Computed values

Crystal, Space group, System, Method, Result, experiment
anti-Ruddlesden–Popper Ca4As2O, I4/mmm, -, HSE06, theoretical least direct gap 2.21 eV; density 3.41 g/cm³; energy above competing phases -49 meV/atom, -
Y3Ru2Ge3, "Cmcm, orthorhombic", "wavelength: 633, thickness: 10", r2SCAN, least plasma energy over polarisations 1.80 eV; reflectance at 633 nm 44 %; plasmonic quality −ε1/ε2 at 633 nm 0.00; lightness L* 72; redness a* 1; yellowness b* 0.00, -
Li2IrTl, F-43m, -, r2SCAN, volume 15.9 Å³/atom, -
CsAsS2O8, "P1, triclinic", -, a fit to the RPA's screening (on r²SCAN's bands), inverse range of the screening 1.33 Å⁻¹, -
Y2CO, R-3m, -, r2SCAN, formation energy -1.95 eV/atom, -
Pt3Ga2Al3Si, "P3m1, trigonal", -, r2SCAN, density 9.10 g/cm³; energy above competing phases 11 meV/atom; cohesive energy 5.04 eV/atom; states at Fermi level 0.34 per eV per atom, -
KNdGeS4, "P2_1, monoclinic", -, "r²SCAN, at 0 K, by one route", spontaneous polarisation 9.3 μC/cm², -
SrInGa, "Pnma, orthorhombic", -, "r²SCAN, for the best-conducting or the mean polarisation", energy of the lowest plasmon for the best-conducting or the mean polarisation 11.62 eV, -
spinel MgIn2O4, Fd-3m, -, r2SCAN, theoretical least direct gap 2.60 eV, -
Na2SiS3, "Cmc2_1, orthorhombic", -, r2SCAN, hydrostatic piezoelectric coefficient 1.8 pC/N; least principal strain coefficient in a field along the polar axis -3.1 pC/N; largest piezoelectric shear coefficient 7.6 pC/N; largest coupling of a shear thickness vibration 2.0 %, -
LiInCl4, "P2/c, monoclinic", -, r²SCAN+rVV10, "highest vibration at Γ, without the longitudinal shift 316 cm⁻¹; strongest Raman line between 120 and 400 cm⁻¹ 305 cm⁻¹; scattering efficiency of the strongest Raman line between 120 and 400 cm⁻¹ 252.2 10⁻⁹ per cm and steradian; scattering efficiency of all the Raman lines between 120 and 400 cm⁻¹, longitudinal ones aside 529.3 10⁻⁹ per cm and steradian; share of the strongest Raman line between 120 and 400 cm⁻¹ in the spectrum's area 42 %", -
LiAcSb2Se, "P4/nmm, tetragonal", "wavelength: 1064, thickness: 10", PBEsol, yellowness b* 27; chroma C* 27; share of sunlight that a flat surface absorbs 41 %; transmittance of daylight through a film 10 nm thick 65 %; width of the hyperbolic range of photon energy 1.97 eV; contrast of the reflectance between polarisations at 1064 nm 63 points, -
LaPdSi, P-6m2, -, PBEsol, density 6.96 g/cm³; states at Fermi level 0.83 per eV per atom, -
LiMg2Tl, "Fm-3m, cubic", -, r2SCAN, resistivity at 300 K of a square wire 8 nm wide in r2SCAN 61.5 μΩ cm, -
Sr2UN3Br, P-6m2, -, HSE06, theoretical band gap 2.07 eV, -
CsLi3Cl4, "I-4m2, tetragonal", -, "r²SCAN, of the electrons alone, at long wavelengths", refractive index 1.587; birefringence 0.005, -
CuAsP, "P2_1/c, monoclinic", -, r2SCAN, energy above competing phases 23 meV/atom, -
PbICl, P4/nmm, -, r2SCAN, electronic permittivity 6.61, -
Na2LiGa3I12, I-4, -, r²SCAN+rVV10, formation energy -0.83 eV/atom, -
Zr3Fe8Cd, "R3m, rhombohedral", -, r2SCAN, net magnetic moment 1.29 μB/atom, -
Ca5Pd2, "C2/c, monoclinic", -, r2SCAN, density 3.26 g/cm³; energy above competing phases -4 meV/atom; cohesive energy 3.14 eV/atom; states at Fermi level 0.57 per eV per atom, -
Ca3Rh2Ge3, "Cmcm, orthorhombic", -, r2SCAN, net magnetic moment 0.00 μB/atom, -
YbPdSn2, "Cmcm, orthorhombic", -, r2SCAN, net magnetic moment 0.00 μB/atom, -
chalcopyrite MgSiAs2, I-42d, -, HSE06, theoretical least direct gap 1.78 eV, optical gap 1.83 eV (at an unstated temperature)